First-principles data

InGa3Te4 (P3m1) by PBE0 => calculated band gap 1.46 eV
L10 FePd (P4/mmm), no spin by SCAN => density of states within about 0.4 eV of the Fermi level 1.956 states/eV per atom
β-Si3N4, (0001)-plane biaxial strain: +3.6% by HSE06@PBE => calculated smallest direct gap 5.556 eV; vs observed: unstrained Si3N4 (Fd-3m): band gap 4.85 eV (powder, soft X-ray emission and absorption)
zincblende GaN by MS2 => calculated smallest direct gap 1.644 eV; vs observed: band gap 3.3 eV (zincblende, direct)
triclinic TaNbO5 (#1) by r²SCAN+D3(BJ)-ATM => formation energy -2.93 eV per atom
MgZn4O5 (P3m1), +3% uniaxial strain along [1-100], other dimensions held by GGA-PBEsol => electron effective mass 0.18 electron masses
tetragonal InGaTe2 (#140) by GGA-PBEsol => volume 28.1 Å³ per atom
BiSbTe3, sheet by GGA-PBEsol => ionization energy 5.13 eV
rocksalt PbSe (#225), relaxed from the rocksalt structure by GFN1-xTB (tight binding) => volume 26.0 Å³ per atom; vs observed: volume 28.45 Å³/atom (120 K, diffraction)
trigonal NbReS4 (#164) by BLYP (remark: doubtful: the smearing may have much effect on the result) => magnetic moment 0.00 μB per atom
monoclinic ZrTiCl8 (#3), (001) in-plane biaxial strain of +1.5%, no out-of-plane cell relaxation by CHGNet 0.3.0+D3(BJ) (machine-learned potential) => energy relative to the unstrained cell 1.240 meV/atom, mean in-plane stress, positive in tension 0.492 GPa
SnGeO4 (Pmn21), +3.38% shear strain between [001] and [100] by PET-OMAD-S (machine-learned potential) => energy relative to the unstrained cell 3.743 meV/atom, shear stress 3.302 GPa